At the DFT (r2SCAN) level, vanadium-site manganese in L12 VIr3 (1 out of 8) shows a density of states within about 0.4 eV of the Fermi level of 0.594 states/eV per atom, a spin polarisation near the Fermi level of 16.97 %, a net spin moment of the cell of 3.776 μB and a largest spin moment on one atom of 3.495 μB. At the r²SCAN+D3(BJ) level, a two-dimensional (2D) nanosheet of AlB3N2P2 (space group Cm, monoclinic) (1-layer-thick film) (remark: doubtful) shows an ionization energy of 5.52 eV. At the DFT (PBEsol) level, TaMo7 (space group R-3m, rhombohedral) shows a lowest optical phonon at the zone centre (negative if imaginary) of 144.1 cm⁻¹. At the hybrid DFT (HSE06) level, niobium-site ruthenium in L12 NbIr3 (1 out of 8) shows a substitution energy of 4.21 eV. At the DD-RSH-CAM level, Y2VPO8 (space group I-4m2) shows a calculated widest gap near the Fermi level of 6.667 eV and a calculated gap between filled and empty levels of 6.667 eV. At the DFT (r2SCAN) level, the (11-20) face of CaCoNi2Ga4 (space group R-3m, rhombohedral) (6.0-Å-thick slab) shows a density of states within about 0.2 eV of the Fermi level of 0.616 states/eV per atom. According to r²SCAN+SOC, W7Ag (space group Cmmm, orthorhombic) has a density of states within about 0.2 eV of the Fermi level of 0.432 states/eV per atom. According to DFT (r2SCAN), CrIn2Se4 (space group Imma) has a net magnetic moment of 0.53 μB/atom. According to PBEsol+DMFT, platinum-site manganese in PtAuAgZn (space group P4mm, tetragonal) (1 out of 8) has a largest lasting moment of a d shell in the paramagnet of 3.762 μB and a largest instantaneous moment of a d shell of 3.857 μB. At the DFT (r2SCAN) level, the (100) face of LiLaSn2 (space group Cmcm, orthorhombic) (11.3-Å-thick slab) shows a density of states within about 0.2 eV of the Fermi level of 0.401 states/eV per atom. According to DFT (PBEsol), the (100) surface of ErAgTe2 (space group P-421m) (3.5 Å film) has a mean distance to the nearest neighbour of 2.709 Å, a distance between the film's outermost nuclei of 2.865 Å and a shortest distance between two atoms of 2.594 Å. At the DFT (r2SCAN) level, As substituting for Al in Sr2AlNbO6 (space group Fm-3m) (1 in 4) shows a lattice constant a of 7.879 Å, a mean distance from the doped site to its 6 nearest neighbours of 2.074 Å and a change in volume per atom of 3.580 %. At the r²SCAN+rVV10+SOC level, the (11-20) face of W4Mo3 (space group R3m, rhombohedral) (11.1-Å-thick slab) (remark: doubtful: it includes the strain energy of another functional's geometry) shows a surface energy of 3.69 J/m2. According to AM05, the (001) face of Au2Ag8In (space group C2/m, monoclinic) (18.7-Å-thick slab) has a density of states within about 0.2 eV of the Fermi level of 0.268 states/eV per atom. According to r²SCAN+D3(BJ), ScSbSe3 (space group P2_1/m, monoclinic) has a hole mass (harmonic mean over directions) of 0.580 m_e. According to DFT (r2SCAN), the (001) surface of ZrNiGe (space group Pnma) (10.9 Å film) has a surface energy of 2.47 J/m2. At the hybrid DFT (HSE06) level, the (100) face of Ba2ThS6 (space group P4_2/nmc, tetragonal) (10.9-Å-thick slab) shows a calculated smallest direct gap of 2.425 eV. When bulk Ba2ThS6 (P42/nmc) is measured, the band gap is 2.46 eV (optical measurement). At the DFT (r2SCAN) level, the (001) face of β-LiAlH4 (13.0-Å-thick slab) shows a calculated band gap of 4.82 eV. At the HISS level, PtAu2Cu4 (space group I4/mmm) shows a density of states within about 0.4 eV of the Fermi level of 0.216 states/eV per atom. According to DFT (LDA), the (100) face of BaFeCoP2 (space group I-4m2, tetragonal) (7.4-Å-thick slab) has a work function of 3.84 eV. According to hybrid DFT (HSE06), Y2CS (space group R-3m) has a calculated widest gap near the Fermi level of 0.425 eV and a calculated gap between filled and empty levels of 0.425 eV. According to DFT (PBEsol), the (100) face of MnAl (space group Pmma, orthorhombic) (14.9-Å-thick slab) has a net magnetic moment of 1.18 μB/atom. According to DFT (PBEsol), Ca4MnHgO6 (space group C2/m, monoclinic) (remark: doubtful: the cell and its end members may not have kept one structure) has an energy of mixing from Ca2HgO3 and Ca2MnO3 in the Immm structure of -15.35 meV/atom. At the hybrid DFT (HSE06) level, Te substituting for Sb (site 2 of 5) in Ga2Al4AsSb5 (space group C2) (1 in 15) shows a calculated widest gap near the Fermi level of 1.081 eV and a calculated gap between filled and empty levels of 0.000 eV.